compound  symmetry  case  measured  functional  remark  highest optical phonon frequency at Γ [cm⁻¹]
Mo3In  Cmmm  -  -  PET-OMat-S (machine-learned potential)  without LO-TO splitting  237
TiAlC2  P4/mmm  -  -  r²SCAN  without LO-TO splitting  609
Sb4S4I3Cl  Cm  using the Sb4Se4I3Cl cell parameters  -  r2SCAN+D3(BJ)  doubtful: the cells may differ in a second way, such as a distortion that only some of them made, so their differences needn't come from the stated change; without LO-TO splitting  271
PbS  P4/nmm  -  PbS (Fm-3m): highest zone-centre phonon = 65 cm⁻¹ (at 300 K)  LDA  without LO-TO splitting  168
In2S3  C2/m  on the lattice of Sn2S3  unstrained In2S3 (beta, I41/amd): highest zone-centre phonon = 368 cm⁻¹ (300 K, Raman)  r2SCAN+rVV10  without LO-TO splitting  288
CuAl  Pm-3m  +0.8% isotropic strain within the (001) plane  -  PBEsol  doubtful: the k-mesh, or the interpolation on it, may be too coarse; without LO-TO splitting  260
Sr4Pt  P2/m  -  -  r²SCAN  without LO-TO splitting  135
LaAgOSe  P4/nmm  uniaxial strain ε = -2% along [001]  -  HSE06  without LO-TO splitting  438
Nb3Pd  Pm-3n  -  -  PET-OMat-S (machine-learned potential)  without LO-TO splitting  261
SrSnSeO6  P312  using the SrSnTeO6 cell parameters  -  HSE06  without LO-TO splitting  675
PbAgO2  P4/mmm  -  -  MACE-MPA-0 (machine-learned potential)  without LO-TO splitting  480
CaGeO3 perovskite  Pnma  -2.25% biaxial strain parallel to (100), zero out-of-plane strain  -  r2SCAN+D3(BJ)  without LO-TO splitting  866